According to BEEF-vdW, MgIn$_{2}$TiO$_{6}$ (R3) has a volume per atom of 12 Å3/atom.
According to DFT-r2SCAN, YPdAs (F$\bar{4}$3m) (with the lattice vectors of YPdSb) (remark: without LO-TO splitting) has a highest-frequency Γ mode without LO–TO splitting of 148 cm^-1.
According to DFT-HSE06, Pd$_{2}$PtAl$_{3}$ (P4/mmm) has a formation energy per atom of -1.1 eV atom⁻¹.
According to DFT (LDA), MgCN$_{2}$ (R$\bar{3}$m) has a volume per atom of 11 Å3/atom.
At the PET-OMat-S (machine-learned potential) level, LiMgHgP (F$\bar{4}$3m) shows a volume per atom of 19 Å3/atom.
At the optB88-vdW level, chalcopyrite CdSnAs$_{2}$ shows a volume per atom of 29 Å3/atom.
According to DFT-PBEsol, Ca$_{2}$HfNbN$_{4}$ (P2/m) has a θ$_{D}$^el of 656.5 K.
At the SOGGA11-X level, Hg$_{2}$STe (P$\bar{4}$m2) (+3% (001) biaxial strain, out-of-plane dimension fixed) shows a calculated direct gap E$_{g}$,dir of 1.272 eV, an E$_{strained}$ − E$_{unstrained}$ of 16.57 meV per atom and a half-trace of the in-plane stress tensor (compression negative) of 2.830 GPa.
At the HISS level, ScInAl$_{2}$N$_{4}$ (C2/m) shows a bulk modulus of 251 GPa.
At the DFT-r2SCAN level, SrLi$_{2}$GeS$_{2}$Se$_{2}$ (C2) (+2% equibiaxial strain in (001)) shows a volume per atom of 23 Å3/atom.
According to DFT-r2SCAN, Pd$_{3}$Ge (I4/mcm) has a formation energy per atom of -0.4 eV atom⁻¹.
According to PBEsol on HSE06 bands with spin–orbit coupling, MoSTe (R3m) (remark: doubtful) has a hole mobility parallel to c at T = 300 K of 53.10 cm²/(V s) and a μ$_{p}$ normal to the strained plane at 300 K of 53.10 cm²/(V s).
At the PET-MAD-S 1.6 (machine-learned potential) level, Li$_{2}$GeSSe$_{2}$ (Imm2) (remark: without LO-TO splitting) shows a highest-frequency Γ mode without LO–TO splitting of 376 cm^-1.
At the optB88-vdW level, YAu2As2 (P-3m1) shows a volume per atom of 22 Å3/atom.
According to PET-OMat-S+D3(BJ) (machine-learned potential), InGa$_{3}$N$_{4}$ (Pmm2) (at 8 GPa) has a volume per atom of 12 Å3/atom.
At the rev-vdW-DF2 level, TiPtS$_{2}$Se$_{2}$ (P$\bar{3}$m1) (at 6 GPa) shows a lowest zone-centre optic mode frequency (negative when imaginary) of 56.30 cm^-1.
According to DFT-HSE06, NaClF$_{2}$ (P6$_{3}$/mmc) has a volume per atom of 17 Å3/atom.
According to PET-OMat-S (machine-learned potential), Ag$_{2}$CoAl$_{3}$ (P4/mmm) has a volume per atom of 15 Å3/atom.
At the DFT-r2SCAN level, chalcopyrite CdGeAs2 (I-42d) (at 2 GPa) shows a lattice parameter along the a axis of 5.926 Å, a lattice constant c of 11.16 Å, a theoretical density of 5.673 g/cm³, a mean distance to the closest neighbouring atom of 2.472 Å and an average Cd-site bond length (4 nearest neighbors) of 2.620 Å. As measured, CdGeAs2 (I-42d) at ambient pressure has a = 5.943, c = 11.216 Å (298 K, X-ray diffraction). As measured, CdGeAs2 (chalcopyrite, I-42d) at ambient pressure has a density of 5.6 g/cm³ (pycnometric).
According to DFT-PBEsol, RbYIn$_{2}$Br$_{6}$ (R3) has an elastic tensor component C$_{13}$ of 10.66 GPa, an elastic tensor component C$_{33}$ of 11.83 GPa, an elastic tensor component C$_{44}$ of 4.70 GPa, a ν$_{H}$ of 0.409, a longitudinal wave velocity of the polycrystalline aggregate of 2.070 km s⁻¹ and a shear sound speed (polycrystalline) of 0.812 km s⁻¹.
According to DFT-PBEsol, RbTlCuAuI$_{4}$ (C2) (uniaxial [100] strain of +0.5%) has a volume per atom of 37 Å3/atom.
According to PET-OMat-S (machine-learned potential), ZnSiN$_{2}$ (R$\bar{3}$m) has a lowest zone-centre optic mode frequency (negative when imaginary) of 85.77 cm^-1.
At the OFR2 level, Ta$_{2}$SiGe (Cmmm) shows a volume per atom of 16 Å3/atom.
At the r2SCAN+D3(BJ) level, Zr$_{3}$TiSe$_{2}$Te$_{6}$ (P2/m) (+2% (001) biaxial strain, out-of-plane dimension fixed) shows a mean distance to the closest neighbouring atom of 2.772 Å, a minimum first-shell coordination distance d$_{min}$ of Se of 2.690 Å and a maximum first-shell Se–neighbour separation r$_{max}$ of 2.717 Å.
At the DFT-PBEsol level, La$_{4}$Pd$_{3}$O$_{8}$ (I4/mmm) (+1.6% (001) biaxial strain, out-of-plane dimension fixed) (remark: without LO-TO splitting) shows a highest-frequency Γ mode without LO–TO splitting of 541 cm^-1.
According to DFT-HSE06, chalcopyrite CdSiSb$_{2}$ has a calculated direct gap E$_{g}$,dir of 0.818 eV.
According to r2SCAN-L, cubic BaMoO$_{3}$ has an electronic density of states near the Fermi level (within about 0.2 eV) of 0.407 states/eV per atom.
According to DFT (LDA), Cu$_{2}$CdSiS$_{2}$Te$_{2}$ (Fmm2) (remark: doubtful: it includes the strain energy of another functional's geometry) has a formation energy per atom of -0.3 eV atom⁻¹.
According to CAM-B3LYP, Sr$_{2}$LaTaO$_{6}$ (R$\bar{3}$) has a calculated band-gap energy of 8.4 eV.
At the vdW-DF2 level, VNbO$_{5}$ (P4/nmm) shows a harmonic average of the effective mass of holes over crystal directions of 2.538 m₀.
According to DFT-HSE06, KRbGeAs$_{2}$ (Ima2) has a theoretical density of 3.525 g/cm³, a mean distance to the closest neighbouring atom of 2.878 Å, a lattice parameter along the a axis of 6.612 Å, a lattice constant b of 13.68 Å, a lattice constant c of 7.232 Å and an avg. distance from Rb to its 10 NNs of 3.690 Å.
According to MACE-MPA-0 (machine-learned potential), CoPt$_{4}$Ni (P4/mmm) (uniaxial [100] strain of +0.75%) (remark: without LO-TO splitting) has a highest-frequency Γ mode without LO–TO splitting of 227 cm^-1.